Computed values

Compound	Space group	Functional	Result	measured
YZnAsO	P4/nmm	QSGW with the vertex	bandgap E_g (QSGW + vertex) 2.07 eV; minimum direct band gap from QSGW with vertex corrections 2.13 eV	band gap = 1.9 eV (optical)
Au₃Cd	I4/mmm	GGA-PBEsol	phonon-limited resistivity along the most conductive direction at 300 K 4.40 micro-ohm cm; resistivity anisotropy ρ_max/ρ_min 1.20; electron-phonon resistivity at 77 K in the Ziman approximation 1.11 micro-ohm cm; phonon-limited TCR at 300 K 0.34 % per K; Drude scattering time τ at 300 K 13.5 fs; PBEsol plasma energy 8.56 eV	-